orthorhombic NiCo2Fe3Ge3 [#38]; HSE12; density of states within about 0.4 eV of the Fermi energy 0.219 states/eV per atom; spin polarization near the Fermi level -18.78 %; maximum local spin moment 3.126 Bohr magnetons
hexagonal Zn5Sr [#191], substitutional aluminum on the zinc site (6-fold site), substituted fraction x = 1/30; r2SCAN+SOC; density of states within about 0.4 eV of the Fermi energy 0.346 states/eV per atom
tetragonal PtTi2Si2 [#127]; r²SCAN; density of states within about 0.4 eV of the Fermi energy 0.565 states/eV per atom; Hill shear modulus 104.5 GPa; Young's modulus E in the Hill approximation 263.0 GPa; stiffness matrix element C11 343.2 GPa; stiffness matrix element C12 127.5 GPa; stiffness matrix element C13 125.2 GPa
tetragonal BiAg2BaAs [#129], substitutional strontium on the barium site, substituted fraction x = 1/8; TM; density of states within about 0.4 eV of the Fermi energy 0.269 states/eV per atom
hexagonal CuNiSr2P2 [#187], neutral phosphorus self-interstitial, 24-atom simulation cell; HSEsol; density of states within about 0.4 eV of the Fermi energy 0.180 states/eV per atom
trigonal PdSeS [#156]; N12-SX; density of states within about 0.4 eV of the Fermi energy 0.180 states/eV per atom
C15 Co2Ti [#227]; SCAN+rVV10; density of states within about 0.4 eV of the Fermi energy 1.285 states/eV per atom
La3Pd [Cmcm], neutral La vacancy (14-fold site), 24-atom cell; r2SCAN+SOC; density of states within about 0.4 eV of the Fermi energy 1.264 states/eV per atom
Ca4Ag2ZnGa [R-3m], Li substituting for Ag, 1 in 8; GGA-PBEsol; density of states within about 0.4 eV of the Fermi energy 0.649 states/eV per atom
tetragonal Pd2V3 [#139], substitutional tungsten on the vanadium site (13-fold site), substituted fraction x = 1/15; HSE; density of states within about 0.4 eV of the Fermi energy 0.584 states/eV per atom
cubic InCuPdHf [#216]; mTASK; density of states within about 0.4 eV of the Fermi energy 0.346 states/eV per atom
monoclinic SnLa4PTe2 [#10]; r²SCAN; density of states within about 0.4 eV of the Fermi energy 0.344 states/eV per atom
CaMn3V4O12 [Im-3], Cr substituting for V, 1 in 8; GGA-PBEsol; density of states within about 0.4 eV of the Fermi energy 0.476 states/eV per atom; spin polarization near the Fermi level 47.13 %; net magnetic moment of the simulation cell (spin only) 38.71 Bohr magnetons; maximum local spin moment 3.576 Bohr magnetons
La2Ir4AsP3 [P-4m2], Sn substituting for As, 1 in 4; MS0; density of states within about 0.4 eV of the Fermi energy 0.483 states/eV per atom
tetragonal Mn8Ge [#139]; r2SCAN+rVV10; density of states within about 0.4 eV of the Fermi energy 1.097 states/eV per atom
tetragonal In3AuBa [#107], neutral indium vacancy (5-fold site), 25-atom simulation cell; HSE; density of states within about 0.4 eV of the Fermi energy 0.410 states/eV per atom
tetragonal Al7AuLa2 [#99], neutral lanthanum vacancy (next to 16 Al), 40-atom simulation cell; MS-PBEl; density of states within about 0.4 eV of the Fermi energy 0.314 states/eV per atom
cubic IrLaGe [#198]; GGA-PBEsol; density of states within about 0.4 eV of the Fermi energy 0.405 states/eV per atom; Hill shear modulus 11.43 GPa; Young's modulus E in the Hill approximation 33.18 GPa; stiffness matrix element C11 121.4 GPa; stiffness matrix element C12 109.7 GPa; stiffness matrix element C44 17.89 GPa
tetragonal dihafnium silicide [#140]; DFT-LDA; density of states within about 0.4 eV of the Fermi energy 0.484 states/eV per atom
hexagonal ordered TiP0.5Sb0.5 [#194]; r²SCAN; density of states within about 0.4 eV of the Fermi energy 0.443 states/eV per atom
Sc2Cu2In [P4/mbm]; HSE (remark: doubtful: the k-mesh, or the interpolation on it, may be too coarse); density of states within about 0.4 eV of the Fermi energy 0.562 states/eV per atom
HfTiGe [P4/nmm], neutral Ti-on-Hf antisite, 24-atom cell; HISS; density of states within about 0.4 eV of the Fermi energy 0.554 states/eV per atom
hexagonal Ni3Ta [#194]; r²SCAN; density of states within about 0.4 eV of the Fermi energy 0.492 states/eV per atom
trigonal Ag7Pd2 [#162], substitutional magnesium on the silver site (next to 10 Ag and 2 Pd), substituted fraction x = 1/21; HSE (remark: doubtful); density of states within about 0.4 eV of the Fermi energy 0.307 states/eV per atom
trigonal ZrHfCN [#156], substitutional chlorine on the nitrogen site (site 1 of 3), substituted fraction x = 1/9; HSE; density of states within about 0.4 eV of the Fermi energy 0.214 states/eV per atom
trigonal Ag7Au2 [#162], substitutional indium on the silver site (next to 10 Ag and 2 Au), substituted fraction x = 1/21; HSE (remark: doubtful); density of states within about 0.4 eV of the Fermi energy 0.282 states/eV per atom
δ-SnAu [#194], substitutional vanadium on the gold site, substituted fraction x = 1/16; r²SCAN (remark: doubtful); density of states within about 0.4 eV of the Fermi energy 0.362 states/eV per atom; net magnetic moment of the simulation cell (spin only) 3.597 Bohr magnetons
rhombohedral Co3MoSi4 [#146], substitutional aluminum on the silicon site (next to 6 Co, 1 Mo and 6 Si), substituted fraction x = 1/16; r2SCAN-L; density of states within about 0.4 eV of the Fermi energy 0.753 states/eV per atom
tetragonal GaRu2P [#123]; r²SCAN; density of states within about 0.4 eV of the Fermi energy 0.238 states/eV per atom
tetragonal Pd9TiTe2 [#123], neutral tellurium vacancy, 24-atom simulation cell; r2SCAN+rVV10+SOC; density of states within about 0.4 eV of the Fermi energy 0.770 states/eV per atom
hexagonal columbium carbide [#187]; r²SCAN; density of states within about 0.4 eV of the Fermi energy 0.718 states/eV per atom; Hill shear modulus 95.42 GPa; Young's modulus E in the Hill approximation 257.0 GPa; stiffness matrix element C11 475.3 GPa; stiffness matrix element C12 168.6 GPa; stiffness matrix element C13 134.5 GPa [measured: NbC (Fm-3m): shear modulus 198 GPa (room-temperature experiment of Brown et al. 1966), Young's modulus 580 GPa]
TaCo2Cu [P4/mmm], Zr substituting for Ta, 1 in 8; GGA-PBEsol (remark: doubtful: the average over energy may be far from the value at the Fermi level itself, and can even change the other way); density of states within about 0.4 eV of the Fermi energy 0.410 states/eV per atom